{"formula": "Mg7Fe3O10", "sg": "P4/mmm, No. 123", "xc": "r²SCAN+U", "volume per atom [Å³/atom]": 9.6}
{"formula": "EuBO3", "sg": "R3m, No. 160", "xc": "r²SCAN+rVV10", "volume per atom [Å³/atom]": 11.2, "expt.": "EuBO3 (P-1): volume = 11.64 Å³/atom (diffraction)"}
{"formula": "MnO2", "sg": "P2/m", "xc": "r²SCAN+U", "magnetic moment per atom [μB per atom]": 0.75}
{"formula": "HfPtSi", "sg": "F-43m, No. 216", "xc": "r2SCAN", "formation energy from the elements [eV atom⁻¹]": -1.11}
{"formula": "Cu5Ti2I13", "sg": "P1, No. 1", "xc": "r²SCAN+rVV10", "volumetric mass density [g/cm^3]": 5.43, "energy relative to competing phases [meV per atom]": 39, "E_coh [eV atom⁻¹]": 2.95}
{"formula": "GaN", "xc": "r²SCANh", "calculated E_gap [eV]": 3.13, "expt.": "band gap = 3.44 eV (2H, direct)"}
{"formula": "Cs3Bi", "sg": "Fm-3m, No. 225", "xc": "HSE06 with spin-orbit coupling", "HSE06+SOC band gap [eV]": 0.53, "HSE06 spin splitting at the valence band maximum [meV]": 0.000, "HSE06 valence-band-edge Rashba constant [eV Å]": 0.00, "HSE06 spin-splitting energy ΔE at the CBM [meV]": 0.000, "CBM Rashba splitting coefficient calculated with HSE06 [eV Å]": 0.00, "valley splitting energy at the top of the valence band with the HSE06 hybrid functional [meV]": 0.000, "expt.": "band gap = 0.55 eV (β)"}
{"formula": "Ba2NiRhO6", "sg": "Fm-3m, No. 225", "case": "species: O2, start: crystal", "xc": "r²SCAN+U", "remark": "the crystal is unstable", "decomposition energy per O2 released [eV per molecule]": 0.92}